Simulation summary

MACE-MPA-0 (machine-learned potential) predicts that Zr4Ni4GeSi3 (Pm) has a lowest optical phonon at the zone centre (negative if imaginary) of 88.44 cm⁻¹. r²SCAN predicts that TaTiRu3Co3 (P4mm) ((001) biaxial strain, ε = -2%) has a density of states within about 0.2 eV of the Fermi level of 1.064 states/eV per atom, an energy relative to the unstrained cell of 11.17 meV/atom and a mean in-plane stress, positive in tension of -6.938 GPa. PET-MAD-S 1.6 (machine-learned potential) predicts that PdAu3Sn2 (C2/m) (+1.5% equibiaxial strain in (001), other strain components zero) has an energy relative to the unstrained cell of 5.376 meV/atom and a mean in-plane stress, positive in tension of 2.696 GPa. TASK gives GaAl3N4 (Pm) a mean electron mass of 0.30 m_e. SevenNet-0 (machine-learned potential) gives zinc blende gallium monoarsenide ((001) biaxial strain, ε = -2%) (remark: without LO-TO splitting) a top optical phonon of 222 cm-1. In experiments on unstrained GaAs (F-43m), the highest zone-centre phonon is 267.5 cm⁻¹ (zone-centre TO phonon). PBE+D3(BJ) gives ZrReS4 (P-6m2) a density of states within about 0.2 eV of the Fermi level of 0.587 states/eV per atom, a largest spin moment on one atom of 0.000 μB and a spin polarisation near the Fermi level of 24.64 %. PBEsol gives FeB-type titanium monosilicide (+3% [010] uniaxial strain) a volume of 14.8 Å³/atom. LDA predicts that NaCl-type molybdenum mononitride (remark: doubtful: it includes the strain energy of another functional's geometry) has an energy of formation of -0.64 eV/atom. Experimentally, MoN (phase not stated) has a formation enthalpy of -70 kJ/mol, or -0.363 eV/atom. PBEsol predicts that Pt3NiSi4 (Pm) ((001) biaxial strain, ε = -2%) has a computed band gap of 0.00 eV. MACE-MPA-0 (machine-learned potential) gives PdCuIn (P3m1) an elastic constant C11 of 198.8 GPa, an elastic constant C12 of 101.5 GPa, an elastic constant C13 of 72.39 GPa, an elastic constant C33 of 165.0 GPa and an elastic constant C44 of 30.63 GPa. PBEsol predicts that Sc2InGa2N5 (R-3m) has a hole mass (harmonic mean over directions) of 0.698 m_e. optB88-vdW predicts that nickel tungsten oxide (Cmmm) (magnetic moments reversed on every other (010) plane) has a density of states within about 0.4 eV of the Fermi level of 0.316 states/eV per atom, a largest spin moment on one atom of 1.223 μB and an energy relative to the ferromagnetic start of 4.25 meV per Ni atom. As measured, NiWO4 (P2/c) has an ordered moment of 2.25 μB (for Ni, by neutron diffraction, on a single crystal).